First-principles data

r2SCAN+rVV10 run on SrKAsCl6 in P312 finished: V/N = 30.5 A^3/atom
r2SCAN+rVV10 run on CeK2I6 in R-3 finished: V/N = 43.8 A^3/atom
r²SCAN run on GaZnAuZr in Pmmm finished: V/N = 17.3 A^3/atom
r²SCAN run on Y4Mg3Ni2 in P2/m finished: V/N = 24.1 A^3/atom
r2SCAN+U run on Cs3SrPu2Cl9 in P-3m1 finished: V/N = 36.3 A^3/atom
r²SCAN run on LaMg3Ag in Pnma finished: V/N = 25.3 A^3/atom
r²SCAN run on Fe3Se8 in R-3 finished: V/N = 20.9 A^3/atom
r²SCAN run on AlCuNiMn in F-43m finished: V/N = 12.4 A^3/atom
r²SCAN run on Os3RuK2O12 in C2 finished: V/N = 14.3 A^3/atom
r²SCAN run on V2IrSrO8 in P-3m1 finished: V/N = 14.7 A^3/atom
r²SCAN run on Ni3Y2P4 in P-4m2 finished: V/N = 15.1 A^3/atom
r²SCAN run on Rh5Sr2B4 in Fmmm finished: V/N = 14.3 A^3/atom; vs experiment: volume = 14.64 Å³/atom (diffraction)
r²SCAN run on CuNi5Ge2 in Pbam finished: V/N = 11.2 A^3/atom
r2SCAN+U run on UKCl4 in C2/c finished: V/N = 29.9 A^3/atom
r²SCAN run on PuScK2O6 in Fm-3m finished: V/N = 13.9 A^3/atom
r2SCAN+rVV10 run on MnN2Cl2 in C2/m finished: V/N = 21.4 A^3/atom
r²SCAN run on ordered Rb0.5Na1.5CuP in Pm finished: V/N = 22.1 A^3/atom
r²SCAN run on MoV3B4 in Pmm2 finished: V/N = 9.3 A^3/atom
r2SCAN+rVV10 run on C5H8N4O2 in Pca21 finished: V/N = 8.9 A^3/atom; vs experiment: volume = 9.38 Å³/atom (100 K, diffraction)
r²SCAN run on VRh2Ge in Pmmn finished: V/N = 13.7 A^3/atom
r2SCAN+rVV10 run on SnNpInCl6 in P-31c finished: V/N = 32.6 A^3/atom
r²SCAN run on Sr2MgZn3Sn4 in P-4m2 finished: V/N = 25.1 A^3/atom
r2SCAN+rVV10 run on C21H14N2OS in P-1 finished: V/N = 10.0 A^3/atom
r²SCAN run on ReErSr2O6 in Fm-3m finished: V/N = 13.9 A^3/atom
r²SCAN run on Pt4CuZnAl2 in R-3m finished: V/N = 14.0 A^3/atom
r2SCAN+rVV10 run on C32H28Cl2CuN4 in P-1 finished: V/N = 9.6 A^3/atom
r²SCAN run on PdBa2H6 in Cmce finished: V/N = 14.4 A^3/atom
r2SCAN+U run on Mn2TbBaO6 in Cmmm finished: V/N = 11.6 A^3/atom
r²SCAN run on Al4Nd3LaO12 in R32 finished: V/N = 10.7 A^3/atom
r²SCAN run on Sc2CoCu in Fm-3m finished: V/N = 16.3 A^3/atom
r2SCAN+rVV10 run on GdI3 in R-3 finished: V/N = 43.0 A^3/atom
r²SCAN run on Gd2Ir2Cu in Immm finished: V/N = 19.8 A^3/atom